* chalcopyrite zinc silicon diarsenide [I4̄2d]: DFT-HSE06 effective mass of electrons 0.34 m0
* Ca₃Al₃Ge₂NbO₁₄ [P321]: DFT-PBEsol elastic stiffness c33 234.9 GPa, elastic stiffness c44 42.96 GPa, ν (Hill average) 0.340, longitudinal wave velocity of the polycrystalline aggregate 6.317 km/s, v_t (polycrystal) 3.112 km/s, Debye temperature derived from elastic moduli 453.0 K
* Ti₂V₂SiGe [I4mm]: PET-OMat-S (machine-learned potential) (remark: without LO-TO splitting) highest optical phonon frequency at Γ 374 cm-1
* Co₂NiSn [P4/mmm]: DFT-PBEsol orbital part of the moment on the most strongly magnetic element 0.061 μB
* GeAs₄STe₆ [P3̄m1], biaxial ε_∥ = +0.5%, (0001) plane: GLLB-SC calculated min. direct gap 0.632 eV
* Mn2Ni5Co [P3m1]: DFT-PBEsol volume 10.3 Å³ per atom
* TiMoSeTe₃ [P6̄m2], using the NbMoSeTe₃ cell parameters: rev-vdW-DF2 electronic DOS in a window of about ±0.4 eV centered on the Fermi energy 0.531 states/eV per atom
* CaAuCd₃ [I4mm]: LAK (remark: doubtful: it includes the strain energy of another functional's geometry) ΔH_f -0.31 eV atom⁻¹
* NaCrO2 [C2/m]: DFT-PBEsol avg. NN distance at the Na site (2 neighbors) 2.328 Å
* AuAsSe [P2₁/m]: DFT-r2SCAN distance from selenium to the closest atom in its first coordination shell 2.607 Å
* Pt₂Zn₄GaSi [P6̄]: PET-MAD-S 1.6 (machine-learned potential) modulus of rigidity (Hill average) 47.72 GPa, Young's modulus (Voigt–Reuss–Hill average) 127.0 GPa, ω_max(Γ) of the simulation cell 379.3 cm-1, energy difference ΔE with respect to the P6̄m2 ordered configuration -13.80 meV/atom, ν (Hill average) 0.331, longitudinal wave velocity of the polycrystalline aggregate 4.310 km/s
* C₁₃H₁₁Br₂N₂Sb [Cm], P = 2 GPa: DFT-HSE06 calculated min. direct gap 2.981 eV
* CCl2F2 [Fdd2], at 1 GPa: HSE06+D3 longest Cl–X distance (X = first-shell neighbor) 1.736 Å, ΔV/V_0 -11.23 %
* Co2InAg3Au4 [Amm2]: DFT-r2SCAN (remark: not the ground state) calculated density 13.40 g cm⁻³, mean NN distance 2.779 Å, lattice parameter a 4.117 Å, cell length b 4.123 Å, lattice parameter c 19.63 Å, avg. NN distance at the Au site (13 neighbors) 2.901 Å
* La2CdZnSb2O2 [P-4m2]: DFT-PBEsol (remark: without LO-TO splitting) highest optical phonon frequency at Γ 370 cm-1
* Ti₃Re₄Si [Pmmm]: DFT-r2SCAN volume 14.5 Å³ per atom
* NbCoNiAl [F4̄3m], biaxial ε_∥ = -1%, (001) plane: DFT-PBEsol volume 12.8 Å³ per atom
* Zr₃Pt₂NiSi₃ [Imm2]: DFT-PBEsol orientationally averaged effective hole mass (harmonic average) 1.151 m0
* Mg5CuIn [P4/mmm]: DFT (LDA) electronic DOS in a window of about ±0.2 eV centered on the Fermi energy 0.325 states/eV per atom
* Ti₃Ni₂Ga₃ [P6̄2m]: MACE-MPA-0 (machine-learned potential) elastic stiffness c44 75.79 GPa, ν (Hill average) 0.307, longitudinal wave velocity of the polycrystalline aggregate 5.620 km/s, v_t (polycrystal) 2.964 km/s, Debye temperature derived from elastic moduli 403.8 K
* Fe₂AlSi [P4/mmm]: DFT-HSE06 electronic DOS in a window of about ±0.2 eV centered on the Fermi energy 0.262 states/eV per atom, Fermi-surface average of v_F 6.258 10⁵ m/s, modulus of rigidity (Hill average) 160.0 GPa, Young's modulus (Voigt–Reuss–Hill average) 392.5 GPa, elastic stiffness c11 471.7 GPa, elastic stiffness c12 127.1 GPa
* Co6CdCu2Si3 [Cmmm]: DFT-HSE06 (remark: doubtful: it includes the strain energy of another functional's geometry) ΔH_f 0.06 eV atom⁻¹
* VNb2WSe8 [Pmm2]: BEEF-vdW electronic DOS in a window of about ±0.4 eV centered on the Fermi energy 0.422 states/eV per atom, maximum spin magnetic moment on a single atom 1.258 μB
* Ti₂CoAl₂ [R3m]: SevenNet-0 (machine-learned potential) ΔH_f -0.29 eV atom⁻¹
* Ti₂Co₃Cu₂ [R3m]: EAM (force field) elastic stiffness c44 42.12 GPa, ν (Hill average) 0.350, longitudinal wave velocity of the polycrystalline aggregate 4.983 km/s, v_t (polycrystal) 2.393 km/s, Debye temperature derived from elastic moduli 337.8 K
* HoCo₃B₂ [P6/mmm]: DFT-r2SCAN (remark: doubtful) electronic DOS in a window of about ±0.2 eV centered on the Fermi energy 0.968 states/eV per atom, spin polarization ratio near the Fermi energy -66.35 %
* V₂CTe [P6₃/mmc]: PBEsol+DMFT max. long-lived d moment (PM state) 0.317 μB, maximum instantaneous local moment of a d shell 1.856 μB, quasiparticle mass renormalisation 1.358
* Au2CdSiS3Te [Cm]: MVS orientationally averaged effective hole mass (harmonic average) 0.507 m0
* Al₈P₇As [Fmm2]: DFT-PBEsol compression modulus 85 GPa
* FeBr₃ (iron tribromide) [R3̄]: r2SCAN+rVV10 lattice parameter a 6.415 Å, lattice parameter c 18.25 Å, calculated density 4.529 g cm⁻³, mean NN distance 2.534 Å, distance from iron to the closest atom in its first coordination shell 2.534 Å, longest Fe–X distance (X = first-shell neighbor) 2.538 Å; vs lab value: a = 6.4 Å, density 4.5 g/cm³ (hexagonal)
* RuNi2Cu2Al5 [P4mm]: PET-OMat-S (machine-learned potential) volume 12.8 Å³ per atom
* ScCu2Zn [P4/mmm], P4/mmm order with 33% unlike pairs: AM05 calculated electronic band gap 0.00 eV